Simulation summary

r2SCAN gives fcc iridium (at 5 GPa) an electron-phonon interaction constant lambda of 0.412 and an electron mean free path λ (300 K) of 9.067 nm. When Ir (fcc, Fm-3m) at ambient pressure is measured, the electron–phonon coupling constant is 0.35.
PBE gives defect chalcopyrite ZnGa2Te4 in I-4 a volume per atom of 32 Å^3/atom.
PBEsol gives cubic diamond (carbon) (at 6 GPa) a calculated E<sub>gap</sub> of 4.1 eV. As measured, C (diamond, Fd-3m) at ambient pressure has a band gap of 5.45 eV.
r2SCAN predicts that SrF<sub>2</sub> (strontium fluoride) in Fm-3m, No. 225 (same cell size and shape as HgF<sub>2</sub>) (remark: doubtful) has a directional harmonic mean hole mass ⟨1/m<sub>h</sub>*⟩⁻¹ of 2.016 mₑ.
PET-OMAD-S (machine-learned potential) gives CaPb in P4/mmm a B<sub>0</sub> of 31 GPa.
PBEsol gives Au in Fm-3m (-1% biaxial strain in the (001) plane) a resistivity ρ at 300 K of 2 uOhm cm. Experiment gives unstrained Au (fcc, Fm-3m) a resistivity of 2.22 μΩ cm.
PET-MAD-S 1.6 (machine-learned potential) predicts that 2H-LiNbS<sub>2</sub> (uniaxially strained by -0.5% along [0001]) has a volume per atom of 16 Å^3/atom. As measured, unstrained LiNbS2 (P63/mmc) has a volume of 15.49 Å³/atom (diffraction).
PBEsol predicts that zinc-blende AlAs in F-43m has a volume per atom of 23 Å^3/atom. Experiment gives it a volume of 22.67 Å³/atom (diffraction).
revTPSS predicts that collapsed tetragonal Ca122 in I4/mmm, No. 139 has an electronic density of states near the Fermi level (within about 0.4 eV) of 0.626 states/eV per atom.
LDA gives NbRu<sub>2</sub>Al in Fm-3m, No. 225 a volume per atom of 14 Å^3/atom. Experiment gives it a volume of 14.43 Å³/atom (diffraction).
PBEsol gives rock-salt NaF in Fm-3m a volume per atom of 13 Å^3/atom. Experiment gives it a volume of 12.44 Å³/atom (303 K, diffraction).
PBEsol gives HfAu<sub>2</sub>Al in Fm-3m, No. 225 a C<sub>44</sub> of 43.27 GPa, a Hill-averaged Poisson ratio of 0.424, a longitudinal wave speed c<sub>L</sub> in a polycrystal of 3.685 km/s, a polycrystalline shear wave velocity of 1.336 km/s and a θ<sub>D</sub> from the mean sound velocity of 174.2 K.